| Formula | Space group | System | experimental value | Theory | Result |
|---|---|---|---|---|---|
| Al2SiO5 | Cc, No. 9 | - | Al2SiO5 (P-1): volume 9.19 Å³/atom (diffraction) | r2SCAN0 | mean atomic volume 9.0 Å^3/atom |
| MnFeO3 | Cc, No. 9 | - | - | r²SCAN | calculated band-gap energy 0.60 eV |
| C2NS2Cl3 | P21 | - | - | r2SCAN+D4 | crystallographic density Dx 2.02 g/cm^3; decomposition energy ΔEd (compound minus competing phases) 185 meV per atom |
| Th3Co4Si4 | Immm, No. 71 | - | - | PBE | crystallographic density Dx 8.99 g/cm^3; decomposition energy ΔEd (compound minus competing phases) -6 meV per atom; cohesion energy 5.95 eV/atom; DOS at the Fermi level 1.08 per eV per atom |
| La2TiAl3 | R-3m, No. 166 | - | - | r²SCAN | enthalpy of formation -0.43 eV/atom |
| HfFeCo | Imma, No. 74 | - | - | r²SCAN | enthalpy of formation -0.27 eV/atom |
| ZnNi5O8 | P1 | - | - | r2SCAN+U | enthalpy of formation -1.11 eV/atom |
| BaSiOSe2 | P212121, No. 19 | - | - | PBE | enthalpy of formation -1.85 eV/atom |
| trirutile Li2CrF6 | P42/mnm | - | - | PBE | enthalpy of formation -2.73 eV/atom |
| YAuSn | P63mc | - | - | r²SCAN | crystallographic density Dx 9.51 g/cm^3; cohesion energy 4.51 eV/atom; DOS at the Fermi level 0.12 per eV per atom |
| Co2PoI5 | P1, No. 1 | - | - | HSE06 | calculated band-gap energy 1.20 eV |
| ZrNi3 | P63/mmc | - | - | PBE | mean atomic volume 13.2 Å^3/atom |
| VCo | Pm-3m | - | - | r²SCAN | crystallographic density Dx 7.57 g/cm^3; decomposition energy ΔEd (compound minus competing phases) -48 meV per atom; cohesion energy 4.85 eV/atom; DOS at the Fermi level 0.42 per eV per atom |
| Rb2BeSiS4 | C2, No. 5 | - | - | PBE | crystallographic density Dx 2.54 g/cm^3; decomposition energy ΔEd (compound minus competing phases) -7 meV per atom; cohesion energy 3.89 eV/atom |
| EuAlSi | P63/mmc | - | - | r²SCAN | mean atomic volume 22.8 Å^3/atom |
| LaCuAcO4 | I4mm, No. 107 | double counting: following, kelvin: 600 | - | PBEsol+DMFT at 600 K, paramagnetic | DMFT local moment m_loc on long timescales 0.8 μB; highest DMFT-calculated instantaneous local moment along the quantization axis 0.92 μB |